Simulation summary

r2SCAN+U run on orthorhombic VKCl3 (space group Pnma, No. 62) finished: average volume per atom = 25.3 Å3/atom
DFT-PBE run on orthorhombic CoLaC2 (space group Amm2, No. 38) finished: average volume per atom = 13.7 Å3/atom
r2SCAN+rVV10 run on hexagonal U3ScBi2Te3 (space group P63/mcm, No. 193) finished: average volume per atom = 28.1 Å3/atom
DFT-r2SCAN run on chalcopyrite InAgTe2 finished: average volume per atom = 34.1 Å3/atom [measured: volume = 33.02 Å³/atom (diffraction)]
r2SCAN+rVV10 run on orthorhombic BiCaO2I (space group Cmmm, No. 65) finished: average volume per atom = 21.2 Å3/atom
r2SCAN+rVV10 run on tetragonal Mn2SbF (space group P4/mmm, No. 123) finished: average volume per atom = 18.2 Å3/atom
PBE+U run on monoclinic CoSrF5 (space group C2/c, No. 15) finished: average volume per atom = 16.4 Å3/atom
r2SCAN+U run on rhombohedral V2Ag3F14 (space group R-3, No. 148) finished: average volume per atom = 16.3 Å3/atom
DFT-r2SCAN run on KAgF4 (space group C2/m) finished: average volume per atom = 16.9 Å3/atom [measured: KAgF4 (I4/mcm): volume = 16.46 Å³/atom (diffraction)]
r2SCAN+rVV10 run on monoclinic Mo3W2Te6Cl6 (space group Cm, No. 8) finished: average volume per atom = 25.1 Å3/atom
DFT-r2SCAN run on tetragonal Ru2LiNa2P2 (space group I4/mmm, No. 139) finished: average volume per atom = 19.1 Å3/atom
DFT-r2SCAN run on hexagonal ZnZr5Sb3 (space group P63/mcm, No. 193) finished: average volume per atom = 21.0 Å3/atom
DFT-r2SCAN run on tetragonal ZnBaGe (space group P4/nmm, No. 129) finished: average volume per atom = 26.5 Å3/atom [measured: ZnBaGe (P63/mmc): volume = 27.68 Å³/atom (diffraction)]
DFT-r2SCAN run on SrSnN2 (space group Pbca) finished: average volume per atom = 17.1 Å3/atom
r2SCAN+U run on CdCo4VO8 (space group Cm) finished: average volume per atom = 10.3 Å3/atom
r2SCAN+U run on olivine FePO4 finished: average volume per atom = 11.5 Å3/atom [measured: volume = 11.32 Å³/atom (diffraction)]
r2SCAN+U run on monoclinic Fe2OF4 (space group Cc, No. 9) finished: average volume per atom = 11.3 Å3/atom
rev-vdW-DF2 run on rhombohedral WTeSe (space group R3m, No. 160) finished: average volume per atom = 23.1 Å3/atom
DFT-r2SCAN run on tetragonal AgTi2 (space group I4/mmm, No. 139) finished: average volume per atom = 17.1 Å3/atom
DFT-r2SCAN run on cubic Ni2ZnO4 (space group Fd-3m, No. 227) finished: average volume per atom = 9.8 Å3/atom
r2SCAN+U run on triclinic RuNi3Li2O8 (space group P1, No. 1) finished: average volume per atom = 9.8 Å3/atom
DFT-r2SCAN run on tetragonal Rh5TiSc2B2 (space group P4/mbm, No. 127) finished: average volume per atom = 13.4 Å3/atom
DFT-r2SCAN run on CaBePF (space group P4/nmm) finished: average volume per atom = 14.6 Å3/atom
DFT-r2SCAN run on Rb2UPoO6 (space group Fm-3m) finished: average volume per atom = 16.3 Å3/atom